Simulation summary

GLLB-SC gives CaMg2Sb2 (P-3m1, trigonal) (uniaxial [1-100] strain of +2.4%, laterally clamped) a hole mass (harmonic mean over directions) of 0.261 m_e. SevenNet-l3i5 (machine-learned potential) gives rock-salt ZrN (Fm-3m) a bulk modulus of 240 GPa. Experiment gives it a bulk modulus of 249 GPa (cubic rocksalt). r²SCAN+rVV10 predicts that ordered Na0.5Rb0.5Au (Fm-3m, cubic) has a volume of 27.6 Å³ per atom. WC gives a freestanding sheet of ordered GeS0.5Se0.5 a calculated band gap of 1.31 eV. PBE predicts that FeSb3 (Im-3, cubic) (same cell size and shape as RhSb3) has a density of states within about 0.4 eV of the Fermi level of 0.699 states/eV per atom, a spin polarisation near the Fermi level of -75.64 % and a largest spin moment on one atom of 1.195 μB. PBE+D3(BJ) predicts that InGaZnO4 (R3m, rhombohedral) (+0.75% (0001) biaxial strain) has a mean electron mass of 0.18 electron masses. Experimentally, unstrained InGaZnO4 (amorphous) has an electron mass of 0.34 m_e. PET-OMat-S (machine-learned potential) predicts that ZrTiInC (P-6m2, hexagonal) has a shear modulus (Hill average) of 75.85 GPa, a Young's modulus (Hill average) of 185.7 GPa, an elastic constant C11 of 228.0 GPa, an elastic constant C12 of 64.66 GPa, an elastic constant C13 of 50.76 GPa and an elastic constant C33 of 221.2 GPa. HSE06@PBE predicts that SrCa2F6 (I4/mmm, tetragonal) (uniaxial [100] strain of +3%, laterally clamped) has a calculated band gap of 9.06 eV. PET-OMat-S (machine-learned potential) gives WVS2Se2 (P-6m2, hexagonal) (remark: doubtful: it includes the strain energy of another functional's geometry) an energy of formation of -0.69 eV per atom. PBEsol gives W2MoIrO8 (Cmm2, orthorhombic) an energy of formation of -1.69 eV per atom. HSE06 predicts that AlSi2TaO8 (I-4m2) (on the lattice of ScSi2TaO8) has a calculated smallest direct gap of 5.534 eV. PBEsol predicts that NaInS2 (R-3m, rhombohedral) (+2% (0001) biaxial strain) has a volume of 21.3 Å³ per atom. In experiments on unstrained NaInS2 (R-3m), the volume is 20.76 Å³/atom (diffraction).